Computed values

Formula & Space group & System & Method & Remark & Result & measured \\
\hline
Ti$_{3}$Sn$_{2}$Sb$_{2}$(001) & #12 & film thickness 10.7 Å & SevenNet-l3i5 (machine-learned potential) & - & surface energy per unit area 0.55 J/m^2 & - \\
Fe4S2TeSe & - & sheet & GGA-PBE & doubtful & vacuum work function 4.82 eV & - \\
BeTeO$_{4}$ & #82 & Be-site Au, substitution level 1/5 & GGA-PBEsol & - & substitution energy 6.89 eV & - \\
zinc blende cadmium telluride(110) & - & film thickness 13.8 Å & r²SCAN & doubtful: it includes the strain energy of another functional's geometry & surface energy per unit area 0.26 J/m^2 & - \\
CuTe & - & sheet & GGA-PBE & - & vacuum work function 4.50 eV & - \\
Na2HgO2 & I4/mmm & neutral Na-on-Hg antisite, 25-atom cell & GGA-PBEsol & - & total spin magnetic moment of the cell 1 μ_B; maximum site-projected spin moment 0.377 μ_B & - \\
TiMo$_{2}$(010) & #69 & film thickness 4.6 Å & GGA-PBE & - & density of states N(E) averaged over approximately E$_{F}$ ± 0.2 eV 1.558 states/eV per atom & - \\
InGaScAlO6 & Cm & - & LDA & doubtful: it includes the strain energy of another functional's geometry & formation energy from the elements -2.76 eV atom⁻¹ & - \\
stishovite (silica) & - & (100)-oriented surface, film thickness 6.3 Å & GGA-PBE & - & computed energy band gap 4.55 eV & bulk SiO2 (P42/mnm): optical gap 8.75 eV (single crystal, 290 K, optical absorption threshold) \\
In$_{2}$GaAlP$_{4}$ & #160 & neutral antisite Al on the In sublattice (site 2 of 2), 32-atom supercell, referenced to the pure elements & AM05 & doubtful: it includes the strain energy of another functional's geometry & formation energy E$_{f}$ -0.77 eV & - \\
W3GeSi5 & Fmm2 & (010) surface, 20.7 Å film & r²SCAN+rVV10 & - & vacuum work function 4.34 eV & - \\
Hg & Im-3m & - & GGA-PBE & - & density of states N(E) averaged over approximately E$_{F}$ ± 0.2 eV 0.195 states/eV per atom; Fermi-surface average of v$_{F}$ 9.726 10⁵ m/s & - \\
hafnium titanate(100) & #51 & film thickness 7.8 Å & WC & - & E$_{vac}$ − E$_{VBM}$ 6.87 eV & - \\
MoAl$_{5}$ & #167 & neutral antisite Mo on the Al sublattice (next to 10 Al and 2 Mo), periodic cell with 48 atoms & r²SCAN+rVV10 & - & density of states N(E) averaged over approximately E$_{F}$ ± 0.4 eV 0.276 states/eV per atom & - \\
Na3W5 & R32 & - & GGA-PBE & - & V/N 18.8 A^3/atom & - \\
Ge$_{3}$Si(110) & #12 & H-terminated 11.4 Å slab & GGA-PBEsol & - & computed energy band gap 0.95 eV & - \\
AgCuIn$_{4}$ & #97 & Ag-site Pt, substitution level 1/4 & SevenNet-0 (machine-learned potential) & - & substitution energy -1.28 eV & - \\
InAl$_{2}$N$_{3}$ & #156 & In-site Sn, 25% Sn substitution & GGA-PBE & - & lattice parameter along the a axis 3.253 Å; unit-cell parameter c 8.124 Å; doped-site bond distance d$_{avg}$, averaged over the 4 nearest neighbours 2.100 Å; change in average atomic volume 0.431 % & - \\
ZrO2 & Pca21 & (100) surface, 7.9 Å film & GGA-PBEsol & doubtful: the cells may differ in a second way, such as a distortion that only some of them made, so their differences needn't come from the stated change & surface energy per unit area 1.36 J/m^2 & ZrO2 (monoclinic, P21/c): mean surface energy 2.9 J/m² (surface enthalpy, hydrated surface, averaged over facets, calorimetry on nanoparticles) \\
Na$_{6}$SbBi(11-20) & #187 & film thickness 10.9 Å & PBE+D3 & - & E$_{vac}$ − E$_{VBM}$ 2.99 eV & - \\
SnGe$_{2}$SeTe$_{2}$ & #156 & - & LDA & - & lattice parameter along the a axis 4.129 Å; unit-cell parameter c 10.43 Å & - \\
PbCdTe$_{2}$(11-20) & #166 & film thickness 4.5 Å & GGA-PBE & - & mean nearest-neighbour distance 2.870 Å; separation of the film's two opposite outermost atomic planes 2.500 Å; minimum distance between any two atoms 2.821 Å & - \\
HfZrN$_{2}$ & #187 & neutral vacant N site, periodic cell with 36 atoms & GGA-PBEsol & - & average outward displacement of the defect's nearest neighbors 0.037 Å; max. displacement of host atoms 0.080 Å & - \\
SiSn & #156 & Sn-site P (next to 4 Sn), substitution level 1/12 & GGA-PBEsol & - & lattice parameter along the a axis 4.187 Å; unit-cell parameter c 10.30 Å; doped-site bond distance d$_{avg}$, averaged over the 4 nearest neighbours 2.585 Å; change in average atomic volume -2.304 % & - \\